DFT results

With the study of doping limits (r²SCAN+rVV10, against HSE06's band edges), we obtain for ordered Sn0.125Ge0.5Si0.375 in P6_3mc, no. 186 a p-type pinning energy relative to the VBM of -1.61 eV and an E_C − E_F at the n-type doping limit of -0.70 eV.

With r2SCAN meta-GGA, we obtain for a (110)-oriented Ge1 Ni1 Pt1 surface in P4/nmm, no. 129 (NSP calculation) an E_surf of 1.37 J/m^2.

With r2SCAN meta-GGA, we obtain for Ga1 Si5 Ta3 in C2, no. 5 a mass density of 9.45 g/cm³, an E_hull (compound itself excluded from the hull) of 13 meV atom⁻¹, an E_coh of 5.98 eV per atom and a total density of states (TDOS) at E_F of 0.18 per eV per atom.

With r2SCAN meta-GGA, we obtain for As1 Ge8 Mo1 Si7 Sn15 in P1, no. 1 a net magnetic moment μ of 0.00 μB/atom.

With r2SCAN meta-GGA, we obtain for InRe3N6 in P6322 a mean atomic volume of 11.8 Å³/atom.

With r2SCAN meta-GGA, we obtain for AuAl in P4/nmm a mass density of 11.09 g/cm³, an E_coh of 3.89 eV per atom and a total density of states (TDOS) at E_F of 0.26 per eV per atom. When AuAl (monoclinic B31, P21/m) is measured, the density is 10.7 g/cm³.

Calculations on Cs3BaSrBiO6 in C2 with r2SCAN meta-GGA yield a theoretical electronic band gap of 2.01 eV.

Calculations on Na1 Si1 in C2/c, no. 15 with r²SCAN+rVV10 yield a mean atomic volume of 23.2 Å³/atom. When Na1 Si1 (C2/c) is measured, the volume is 24.23 Å³/atom (293 K, diffraction).

Calculations on B1 Nb1 W1 in C2/m, no. 12 with r2SCAN meta-GGA yield a mass density of 12.34 g/cm³, an E_coh of 7.30 eV per atom and a total density of states (TDOS) at E_F of 0.273 per eV per atom.

With band alignment in G0W0 (on r²SCAN's bands), we obtain for a (001)-oriented Ba3 K1 Na5 O6 surface in P2_1/m, no. 11 an ionisation potential of the most stable crystal face from one-shot GW of 3.27 eV and an E_vac − E_CBM (G_0W_0) of -1.53 eV.

With r2SCAN meta-GGA, we obtain for Hg2 Pa1 Pd5 in P4/mmm, no. 123 a shear modulus μ of 23 GPa and a Young's modulus E of 65 GPa.

Calculations on In4 O9 Sc2 in P-3c1, no. 165 with r2SCAN meta-GGA yield a mass density of 6.18 g/cm³, an E_hull (compound itself excluded from the hull) of 41 meV atom⁻¹ and an E_coh of 5.36 eV per atom.

Calculations on Ag2AuSc2GaO6 in P-3m1 with r2SCAN meta-GGA yield a ΔE_f of -2.09 eV per atom.

Calculations on Nb8O9N7 in P1 with r2SCAN meta-GGA yield a ΔE_f of -2.09 eV per atom.

With DD-r²SCANH with spin-orbit coupling, we obtain for ZrNbO4 in C2/m a theoretical electronic band gap of 1.43 eV.

With HSE06 hybrid DFT, we obtain for O6 Sc2 W1 in P2/c, no. 13 a theoretical smallest direct band-gap energy E_g,dir of 4.73 eV and a theoretical SOC-corrected band gap of 4.64 eV.

With r2SCAN meta-GGA, we obtain for a (0001)-oriented C4 Sn3 Zr6 surface in P6_3/mmc, no. 194 an electron work function of 5.15 eV.

With HSE06 hybrid DFT, we obtain for Cs1 Ge3 P3 in C2/m, no. 12 a theoretical electronic band gap of 1.79 eV.

With DFT (PBEsol), we obtain for a (100)-oriented C3 Sc1 Ta3 surface in Cmcm, no. 63 an E_surf of 2.17 J/m^2.

Calculations on Cu1 Ga2 Si3 Th2 in P3m1, no. 156 with r2SCAN meta-GGA yield a mass density of 7.59 g/cm³, an E_hull (compound itself excluded from the hull) of 124 meV atom⁻¹, an E_coh of 4.90 eV per atom and a total density of states (TDOS) at E_F of 0.35 per eV per atom.

With the study of adsorption in HSE06 (starting from r²SCAN's structures), we obtain for the (010) surface of ZnTiMoO6 in Pbcn (slab: large) a HSE06 adsorption energy of OH of 2.47 eV.

Calculations on the (023) surface of Li9MgIrPd7In6 in P2 with r²SCAN+rVV10 yield an E_surf of 1.15 J/m^2.

With r2SCAN meta-GGA, we obtain for the (02-21) surface of Sc2MnAl3 in R-3m an electron work function of 3.78 eV.

Calculations on O3 Sb1 Y1 in P2_1/c, no. 14 with r2SCAN meta-GGA yield a shear modulus μ of 24 GPa and a Young's modulus E of 57 GPa.